Calculated properties

| Formula | Space group | Theory | Remark | Atomic volume [Å³ per atom] | measured |
|---|---|---|---|---|---|
| Ba2Au6AgZn | C2/m | r2SCAN meta-GGA | - | 25.3 | - |
| SnNi2S3 | P-3m1 | HSE06 hybrid DFT | doubtful | 18.5 | - |
| ZrWO4 | I41/amd | r²SCAN+rVV10 | - | 10.3 | - |
| PbSb2O6-type calcium metaantimonate | P-31m | HSE06 hybrid DFT | - | 13.5 | volume = 13.27 Å³/atom (294 K, diffraction) |
| RbIF | Fmmm | r2SCAN meta-GGA | - | 30.4 | - |
| ordered BaAgCuSe1.5S0.5 | Cm | MACE-MPA-0 (machine-learned potential) | - | 25.0 | - |
| RhPt3 | R-3m | MACE-MPA-0 (machine-learned potential) | - | 15.3 | - |
| Mo4Cr3 | I4/mmm | r2SCAN meta-GGA | - | 13.9 | - |
| Ca3AuIn3SiGe | P-6 | DFT (PBEsol) | - | 22.7 | - |
| Sc6Ga2O | Fm-3m | r2SCAN meta-GGA | - | 18.5 | - |
| LaSb2O4Cl | P4/mmm | DFT (PBEsol) | - | 16.2 | - |
| NbW2Mo | Immm | DFT (PBEsol) | - | 16.0 | - |